Crystal; Symmetry; System; Theory; Remark; Result; expt.
CuPt-ordered In0.5Ga0.5Sb; R3m; -; PBE+D3(BJ); -; V/N 32.3 Å^3/atom; -
1T-TaSe2; P-3m1; -4.5% biaxial strain in the (0001) plane; PBE+D3(BJ); without LO-TO splitting; maximum zone-center phonon frequency (no LO-TO splitting) 283 cm-1; -
WMoS4; P-6m2; -; GW (G0W0 from PBE); -; calculated energy gap 1.28 eV; WMoS4 (alloy, P63/mmc): band gap = 1.4 eV (photoluminescence at ambient conditions)
AuAsP2S7; C2; -; SevenNet-l3i5+D3(BJ) (machine-learned potential); -; formation enthalpy -0.17 eV/atom; -
TaTiRu2; P4/mmm; (100) plane strained biaxially by +1.5%; LAK; -; electronic density of states near the Fermi level (within about 0.2 eV) 0.657 states/eV per atom; -
ZrSi3O8; P-4m2; (001) plane strained biaxially by +1.5%; DFT (PBEsol); -; electron band mass 0.70 m₀; -
SrPbTi2O6; P4/mmm; (001) plane strained biaxially by +1.2%; DFT (r2SCAN); -; "strain energy 3.860 meV/atom; average in-plane normal stress (+ tensile, − compressive) 4.174 GPa"; -
ordered PdSe0.75S1.25; R3; -; PET-OMat-S (machine-learned potential); -; min. optical phonon freq. at Γ (imag. as negative) 68.36 cm-1; -
EuNi2As2; I4/mmm; +1.6% biaxial strain in the (001) plane; DFT (PBE); -; strain perpendicular to the (001) plane -1.605 %; -
rutile GeO2; P42/mnm; at p = 5 GPa; PET-OMat-S (machine-learned potential); -; V/N 9.5 Å^3/atom; GeO2 (P42/mnm) at ambient pressure: volume = 9.23 Å³/atom (diffraction)
ordered W0.75Mo0.25S2; P-6m2; -; PBE+D3(BJ); -; electron band mass 0.56 m₀; -
ordered In0.75Al0.25N; Pm; (100) plane strained biaxially by -0.75%; GFN1-xTB (tight binding); -; V/N 15.9 Å^3/atom; -